Simulation summary

1. GaCd3La4 in R-3m, rhombohedral, same cell size and shape as La4Zn3Ga: PBEsol (remark: without LO-TO splitting) maximum zone-center phonon frequency (no LO-TO splitting) 144 1/cm
2. In2Ta in P4/mmm, tetragonal: r²SCAN unit-cell parameter a 2.990 angstrom, c 7.202 angstrom, density ρ 10.59 g/cm^3, mean nearest-neighbour (NN) spacing 2.892 angstrom, Ta–neighbour distance averaged over the 12 closest atoms 3.021 angstrom
3. MoAs2 in P63/mmc, hexagonal: MACE-MPA-0 (machine-learned potential) (remark: doubtful: it relaxed to a cell whose proportions differ from the given one's by over 8%) formation enthalpy -0.2 eV/atom
4. CaSi3Ge in Fmm2: HSE06 density of electronic states g(E) within roughly 0.2 eV on either side of the Fermi level 0.238 states/eV per atom
5. GeO2 in Pbca, orthorhombic: PET-MAD-S 1.6 (machine-learned potential) atomic volume 10 Å³ per atom [lab value: GeO2 (P42/mnm): volume 9.21 Å³/atom (diffraction)]
6. RuTi3 in Immm, orthorhombic, -2% biaxial strain parallel to (001): PET-MAD-S 1.6 (machine-learned potential) atomic volume 16 Å³ per atom
7. Al2Ga4N3P3 in P3m1, trigonal: PET-OMAD-S (machine-learned potential) C44 48.38 GPa, Voigt-Reuss-Hill Poisson ratio ν_VRH 0.289, empirical Vickers hardness estimate 8.356 GPa, longitudinal wave speed cL in a polycrystal 6.596 km s⁻¹, vt (polycrystal) 3.592 km s⁻¹, θD from elastic constants 482.7 K
8. Fr2PdH6 in Fm-3m: PBEsol hole conductivity effective mass (directional harmonic mean) 1.500 m_e, Voigt–Reuss–Hill shear modulus 5.11 GPa, E_Hill 13.58 GPa, C11 20.00 GPa, C12 9.62 GPa